PBE predicts that perovskite RbMnF3 has a static εr of 10. Experimentally, it has a static permittivity of 8 (298 K, approximate, 100 Hz to 10 MHz, bridge method).

PBE gives MnP-type IrSi in Pnma a lattice constant a of 5.572 Å, a unit cell dimension b of 3.277 Å and a unit-cell parameter c of 6.304 Å. As measured, it has a = 5.558, b = 3.211, c = 6.273 Å (diffraction, on the paper's own axes).

r2SCAN+U predicts that 6H-B phase of Ba3NiSb2O9 (remark: in its own antiferromagnetic order) has a magnetic moment of 0.0 μB/atom.

BLYP gives Sr(NO3)2 in Pa-3 an enthalpy of formation of -1.0 eV atom⁻¹. In the lab, Sr(NO3)2 (Pa-3) shows a formation enthalpy of -233.8 kcal/mol (298 K).

G0W0@HSE06 gives LiSrAl3N4 in P-1 (on the r2SCAN structure) a calculated bandgap energy of 5.1 eV. Experimentally, it has a band gap of 4.7 eV.

HSEsol gives Ni2TiSn in Fm-3m a magnetic moment of 0.0 μB/atom.

r2SCAN0 gives pyrope (Mg3Al2Si3O12) (remark: without LO-TO splitting) a maximum zone-center phonon frequency (no LO-TO splitting) of 1103 cm^-1.

r2SCAN+D3 predicts that AlB2-type VB2 has a second-order elastic constant C33 of 531 GPa, a second-order elastic constant C44 of 248 GPa and a second-order elastic constant C66 of 308 GPa.

r2SCAN0 gives pyrite-type RuS2 an atomic volume of 15 Å³/atom. Measurements on RuS2 (Pa-3) find a volume of 14.72 Å³/atom (diffraction).

r2SCAN predicts that Na2CdSnS4 in C2 has an atomic volume of 27 Å³/atom.

QSGW with the vertex predicts that Pd3P2S8 in P-3m1 (on the r2SCAN+rVV10 structure) has a calculated lowest direct bandgap of 3.08 eV.

HSE06+D3 gives CePO4 in P21/c an enthalpy of formation of -3.3 eV atom⁻¹. Experiment gives CePO4 (P21/c) a formation enthalpy of -1964 kJ/mol (powder, 298 K, oxide melt solution calorimetry).